Within HSE06@PBE, TeI2 in P4_2/mnm, No. 136 is found to have a calculated band gap of 1.38 eV. LuTl3 intermetallic in Pm-3m, No. 221 was studied in DFT (PBE), where its volume equals 26.9 Å³ per atom. Experiment gives LuTl3 (Pm-3m) a volume of 25.18 Å³/atom (diffraction).